Computed values

We ran DFT (PBEsol) on KRhSe₂ (R3̄m) (lattice fixed to that of RbRhSe₂) and found that its calculated smallest valence-to-conduction band gap at the same k-point is 0.875 eV.

We ran r2SCANh on Ag₂CaTe₂ (P3̄m1) (lattice fixed to that of SrAg₂Te₂) and found that its calculated smallest valence-to-conduction band gap at the same k-point is 1.851 eV.

When NaHgBiS4 (I-4) is calculated with DD-RSH-CAM, the calculated smallest valence-to-conduction band gap at the same k-point is 2.210 eV.

When Al₃As₂Ga₂P₃ (Imm2) (lattice fixed to that of Ga₂Al₃P₃Sb₂) is calculated with DD-r2SCANH, the calculated smallest valence-to-conduction band gap at the same k-point is 2.261 eV.

We ran rSCAN on Al₄P₃Sb (I4̄2m) and found that its calculated smallest valence-to-conduction band gap at the same k-point is 1.512 eV.

We ran DD-r2SCANH on GaIn₂N₄Sc (Cm) ((100) in-plane biaxial strain of +1%) and found that its calculated smallest valence-to-conduction band gap at the same k-point is 2.663 eV.

When Au₂Cs₃KP₂ (Pm) is calculated with DSH+SOC, the calculated smallest valence-to-conduction band gap at the same k-point is 1.804 eV.

When Ga₄SSe₃ (P6₃mc) ((0001) in-plane biaxial strain of -2.4%) is calculated with DD-r2SCANH, the calculated smallest valence-to-conduction band gap at the same k-point is 2.999 eV.

In the lab, InAs (zinc blende, F-43m) shows a band gap of 0.36 eV. We ran hybrid DFT (HSE06) on InAs (P42/mnm) and found that its calculated smallest valence-to-conduction band gap at the same k-point is 0.554 eV.

When AlB₃N₄ (P4̄m2) (at a pressure of 12 GPa) is calculated with DFT (r2SCAN), the calculated smallest valence-to-conduction band gap at the same k-point is 4.056 eV.

We ran DFT (LDA) on K2Ca2BiAs (P4mm) and found that its calculated smallest valence-to-conduction band gap at the same k-point is 1.017 eV.

Experiment gives unstrained O4TiZr (alloy, Pbcn) a band gap of 3.65 eV (diffuse reflectance at room temperature). We ran evGW0@PBEsol on O₄TiZr (C2) (+3% biaxial strain in (001), no Poisson relaxation) and found that its calculated smallest valence-to-conduction band gap at the same k-point is 5.789 eV.

We ran HISS on Ag₃NaSe₄Si (P4̄3m) (lattice fixed to that of NaAg₃TiSe₄) and found that its calculated smallest valence-to-conduction band gap at the same k-point is 1.698 eV.

When BrClF₂Pb₂ (P4mm) is calculated with M11, the calculated smallest valence-to-conduction band gap at the same k-point is 9.023 eV.

When CH₃Cl (Cmc2₁) (at a pressure of 1.5 GPa) is calculated with revM11, the calculated smallest valence-to-conduction band gap at the same k-point is 13.07 eV.

Measurements on unstrained AgAlSe2 (chalcopyrite, I-42d) find a band gap of 2.55 eV. When AgAlSe2 (P-4m2) (+2.4% biaxial strain in the (001) plane) is calculated with hybrid DFT (HSE06), the calculated smallest valence-to-conduction band gap at the same k-point is 1.707 eV.

When AgK₂NbO₄ (I4̄) is calculated with HISS+SOC, the calculated smallest valence-to-conduction band gap at the same k-point is 5.005 eV.

When In₆Si₅ (R3̄c) is calculated with hybrid DFT (HSE06), the calculated smallest valence-to-conduction band gap at the same k-point is 0.606 eV, the harmonic average of the effective mass of holes over crystal directions is 0.206 m0, the isotropic shear modulus μ (Hill approximation) is 38.80 GPa, the isotropic Young's modulus in the Voigt–Reuss–Hill (VRH) scheme is 96.55 GPa, the elastic modulus C11 is 110.4 GPa and the elastic modulus C12 is 36.79 GPa.

We ran hybrid DFT (HSE06) on AgF₆Na (R3̄) (+1% uniaxial strain parallel to [11̄00]) and found that its calculated smallest valence-to-conduction band gap at the same k-point is 3.621 eV.

In experiments on Cl6Cs2Zr (Fm-3m), the optical gap is 4.77 eV (nanostructure, UV-visible absorption onset). When Cl₆Cs₂Zr (P3̄m1) (+1.5% uniaxial deformation along [11̄00], cell otherwise fixed) is calculated with r2SCAN+D3(BJ)+SOC, the calculated smallest valence-to-conduction band gap at the same k-point is 4.059 eV.

When F₃KLi₂ (Immm) ((010) in-plane biaxial strain of +1.6%) is calculated with GW (G0W0@HSE06), the calculated smallest valence-to-conduction band gap at the same k-point is 11.73 eV.

We ran hybrid DFT (HSE06) on BaPbTi2O6 (P4mm) and found that its calculated smallest valence-to-conduction band gap at the same k-point is 3.929 eV.

We ran hybrid DFT (HSE06) on CdPb₂S₃ (Immm) and found that its calculated smallest valence-to-conduction band gap at the same k-point is 1.797 eV and its harmonic average of the effective mass of holes over crystal directions is 0.293 m0.

When As₂Ga₅PSb₂ (R3m) is calculated with TASK, the calculated smallest valence-to-conduction band gap at the same k-point is 0.288 eV.

When BaO₈Sb₂Zr (P3̄m1) is calculated with hybrid DFT (HSE06), the calculated smallest valence-to-conduction band gap at the same k-point is 4.495 eV.

When As₄Ga₇Sb₃ (R3m) (at a pressure of 4 GPa) is calculated with DFT (r2SCAN) (remark: doubtful: the gap is so narrow that the bands may be crossed or inverted), the calculated smallest valence-to-conduction band gap at the same k-point is 0.047 eV.

When Mg3ZnO4 (P3m1) is calculated with HSEsol, the calculated smallest valence-to-conduction band gap at the same k-point is 3.743 eV.

When AgBiF₄ (I4₁/amd) (+2.4% biaxial strain in (001), no Poisson relaxation) is calculated with CAM-B3LYP, the calculated smallest valence-to-conduction band gap at the same k-point is 8.212 eV, the E(ε) − E(0) is 8.701 meV/atom and the half-trace of the in-plane stress tensor (compression negative) is 3.562 GPa.

When BLiSe₂ (I4̄2d) is calculated with r2SCAN+D3(BJ)-ATM, the calculated smallest valence-to-conduction band gap at the same k-point is 2.364 eV.

When Bi₂OSe₂ (C2/m) (lattice fixed to that of Bi₂OS₂) is calculated with rVV10, the calculated smallest valence-to-conduction band gap at the same k-point is 0.658 eV.

When In2Al4N3P3 (P3m1) is calculated with hybrid DFT (HSE06), the calculated smallest valence-to-conduction band gap at the same k-point is 0.318 eV.

When WSTe (R3m) (+2% biaxial strain in the (0001) plane, other dimensions held) is calculated with HSE06+D3(BJ), the calculated smallest valence-to-conduction band gap at the same k-point is 1.759 eV.